Calculated properties

With PW91, we obtain for a sheet of BiSbSeTe2 (+4.5% uniaxial strain in its plane, at right angles to a shortest lattice vector) a m_h* (harmonic average over directions) of 0.470 m_0.

Calculations on La2YLuO6 in P3m1 with SevenNet-l3i5 (machine-learned potential) yield a second-order elastic constant C44 of 59.45 GPa, an isotropic Poisson ratio (VRH) of 0.411, an isotropic aggregate V_P of 4.724 km/s, a polycrystalline transverse sound velocity of 1.839 km/s and a θ_D from the mean sound velocity of 252.1 K.

Calculations on Ba2YTaO6 in Fm-3m with PET-OMAD-S+D3(BJ) (machine-learned potential) yield a V/N of 14.6 Å³/atom.

Calculations on SnSTe in P6_3mc with r2SCAN meta-GGA yield a calculated band-gap energy of 0.00 eV.

Calculations on rock-salt YSe in Fm-3m (+1.2% biaxial strain in the (001) plane) with r2SCAN meta-GGA yield a lowest zone-center optical phonon frequency (negative if imaginary) of 191.5 cm-1.

Calculations on CoPtSSe in P-6m2 with DFT (PBE) (remark: not the ground state; doubtful) yield a density of states within about 0.4 eV of the Fermi energy of 0.793 states/eV per atom and a maximum local spin moment of 1.067 μB.

With GW (G₀W₀@PBE), we obtain for SnCN2 in R-3m a calculated band-gap energy of 0.89 eV.

Calculations on a 2D slab of Bi3SbS3Te3 (-1% equibiaxial in-plane strain) with HSE06@PBE (remark: doubtful) yield a conduction band minimum below the vacuum level of 4.56 eV.

Calculations on MoPI in P-6m2 with rev-vdW-DF2 yield a V/N of 20.7 Å³/atom.

Calculations on Al2Nb3Hf3C4 in P-3m1 (under uniaxial strain of -1.5% in the [0001] direction) with DFT (PBE) yield a V/N of 14.3 Å³/atom.

Calculations on a 2D slab of hafnium diselenide with DFT (PBEsol) yield a conduction band minimum below the vacuum level of 5.06 eV.

With DFT-LDA, we obtain for AgMg in R-3m (-4.5% biaxial (0001) strain at constant perpendicular cell length) a lowest zone-center optical phonon frequency (negative if imaginary) of 131.1 cm-1.

Calculations on Sn2Au3Ni3 in R-3m (under biaxial strain of +2% in the (10-10) plane) with MACE-MPA-0 (machine-learned potential) yield a V/N of 17.1 Å³/atom.

In the lab, unstrained Ge2SSe (alloy, Pnma) shows a band gap of 1.38 eV (polarised absorption and photoreflectance). With GW (G₀W₀@PBE), we obtain for Ge2SSe in Pmn21 (-1.2% biaxial strain in the (010) plane) a calculated band-gap energy of 0.78 eV.

Calculations on Ga4YN5 in R-3m with PET-MAD-S 1.6 (machine-learned potential) yield a VRH shear modulus G of 109.8 GPa, a Young's modulus (Voigt–Reuss–Hill average) of 283.5 GPa, a second-order elastic constant C11 of 414.0 GPa, a second-order elastic constant C12 of 163.9 GPa, a second-order elastic constant C13 of 100.8 GPa and a second-order elastic constant C33 of 475.2 GPa.

Calculations on a 2D slab of AlCuAsI (+1.2% equibiaxial in-plane strain) with DFT (PBE) (remark: doubtful) yield a WF of 4.23 eV.

Experiment gives CdF2 (Fm-3m) a shear modulus of 33 GPa, a C11 of 184 GPa (fluorite, single crystal, 295 K), a C12 of 66.2 GPa (fluorite, single crystal, 295 K) and a C44 of 21.75 GPa. Calculations on fluorite cadmium fluoride in Fm-3m with DFT (PBEsol) yield a VRH shear modulus G of 29.56 GPa, a Young's modulus (Voigt–Reuss–Hill average) of 81.26 GPa, a second-order elastic constant C11 of 180.5 GPa, a second-order elastic constant C12 of 71.62 GPa and a second-order elastic constant C44 of 19.16 GPa.

With DFT (PBEsol), we obtain for PbInLi2 in Fm-3m (under biaxial strain of +2% in the (001) plane) a V/N of 20.5 Å³/atom.

With DFT (PBE), we obtain for mercury indium sulfide in P-42m a VRH shear modulus G of 16.46 GPa, a Young's modulus (Voigt–Reuss–Hill average) of 42.04 GPa, a second-order elastic constant C11 of 46.16 GPa, a second-order elastic constant C12 of 30.82 GPa and a second-order elastic constant C13 of 22.49 GPa.

With LDA (VWN), we obtain for SnNi2Pd in Fm-3m a density of states within about 0.2 eV of the Fermi energy of 0.586 states/eV per atom and an average band velocity magnitude at E_F of 5.719 10⁵ m/s.

With DFT (PBE), we obtain for Ni6Rh3Sr2 in R-3c a V/N of 16.6 Å³/atom.

With WC, we obtain for MnAsS in Pnma (remark: not the ground state) a magnetic moment of 1.30 μB per atom.

With DFT-LDA, we obtain for AlAg2Li in P4/mmm (P4/mmm-ordered, unlike-pair fraction 33%) (remark: doubtful: it includes the strain energy of another functional's geometry) a total-energy difference E − E(ordered Fm-3m) of 82.52 meV per atom.

With DFT-LDA, we obtain for ZnTe in P63mc (-0.5% uniaxial strain along [0001]) a strain energy of 0.166 meV per atom and a uniaxial normal stress (compression negative) of -0.381 GPa.